{"compound": "andradite (Fe2Ca3Si3O12)", "method": "LDA", "ΔEf [eV atom⁻¹]": -2.87, "experimental value": "formation enthalpy -5770 kJ/mol (andradite, 298 K, optimized from reaction equilibria, phase equilibria)"}
{"compound": "VRu2Si", "space_group": "Fm-3m, cubic", "method": "B3LYP", "calculated band gap [eV]": 0.43}
{"compound": "hexagonal close-packed elemental ruthenium", "method": "BEEF-vdW", "elastic stiffness c33 [GPa]": 611, "elastic stiffness c44 [GPa]": 177, "elastic stiffness c66 [GPa]": 186, "experimental value": "C33 624 GPa, C44 181 GPa, C66 187.5 GPa (hcp, 300 K)"}
{"compound": "KCN", "space_group": "Pmmn", "method": "SCAN, Reuss's bound, as under hydrostatic pressure", "B0 [GPa]": 17, "experimental value": "KCN (NaCl type, Fm-3m): bulk modulus 14.3 GPa"}
{"compound": "EuIrGe3", "space_group": "I4mm", "method": "RPBE", "orientation-averaged shear modulus G [GPa]": 40.1, "orientation-averaged Young's modulus [GPa]": 104, "isotropic Poisson's ratio": 0.297, "elastic stiffness c11 [GPa]": 150, "elastic stiffness c12 [GPa]": 42.1, "elastic stiffness c13 [GPa]": 59.7}
{"compound": "In4Se3", "space_group": "Pnnm", "method": "AM05", "calculated lowest direct bandgap [eV]": 0.08, "experimental value": "band gap 0.65 eV"}
{"compound": "zircon (ZrSiO4)", "method": "r²SCAN", "static dielectric constant κ": 12.4, "experimental value": "static permittivity 12 (zircon, 293 K)"}
{"compound": "potassium iodide", "space_group": "Fm-3m, cubic", "method": "PBEsol", "volume [Å^3/atom]": 43.0, "experimental value": "volume 44.09 Å³/atom (diffraction)"}
{"compound": "L12 trinickel silicide", "method": "r2SCAN+D4", "volume [Å^3/atom]": 10.3}
{"compound": "ErAu", "space_group": "Pm-3m", "method": "HSE06+D3", "ΔEf [eV atom⁻¹]": -0.92}
{"compound": "wolframite indium orthotantalate", "space_group": "P2/c, monoclinic", "method": "HSE06", "volume [Å^3/atom]": 12.1, "experimental value": "volume 11.98 Å³/atom (diffraction)"}
{"compound": "rhodochrosite (manganous carbonate)", "space_group": "R-3c, rhombohedral", "method": "r2SCAN+D3", "remark": "D3 may have made this false", "orientation-averaged shear modulus G [GPa]": 48.2, "orientation-averaged Young's modulus [GPa]": 127, "isotropic Poisson's ratio": 0.314, "elastic stiffness c11 [GPa]": 222, "elastic stiffness c12 [GPa]": 95.2, "elastic stiffness c13 [GPa]": 76.9, "experimental value": "C11 224 GPa (Brillouin scattering), C12 93 GPa (Brillouin scattering), C13 76 GPa (Brillouin scattering)"}